* PtSnO$_{4}$ [Cmmm]: HSE V/N 11 Å3/atom
* SnCuSb$_{2}$ [I-42d]: PET-OMAD-S (machine-learned potential) V/N 29 Å3/atom
* AlCo$_{7}$ [Fm-3m], (001)-plane biaxial strain: +0.75%: PET-OMat-S (machine-learned potential) V/N 11 Å3/atom
* Sc3HfAg4 [P4/mmm]: vdW-DF V/N 21 Å3/atom
* ZrO$_{2}$ [Pbca]: GGA-PBEsol V/N 13 Å3/atom [experiment: ZrO2 (P21/c): volume = 11.74 Å³/atom (diffraction)]
* Nb$_{2}$NaKS$_{6}$ [Cm]: MACE-MPA-0 (machine-learned potential) V/N 24 Å3/atom
* Sn$_{3}$Sb$_{4}$ [P-43m], at a pressure of 2 GPa: r²SCAN V/N 33 Å3/atom
* Sn₂Au₂Ag₂SrBaSe₈ [P2], -1% biaxial strain in the (001) plane: r²SCAN V/N 28 Å3/atom
* CsCl-type HgCa [Pm-3m]: DFT-LDA V/N 24 Å3/atom
* VTaZr$_{2}$Ge$_{2}$ [Immm]: r²SCAN V/N 18 Å3/atom
* Ge$_{2}$TiSe$_{2}$Te$_{2}$ [C2/m]: rev-vdW-DF2 (remark: doubtful: the cell's symmetry or starting geometry may have kept it from a lower structure) V/N 27 Å3/atom
* TiCaGe$_{2}$O$_{7}$ [C2]: HSE V/N 12 Å3/atom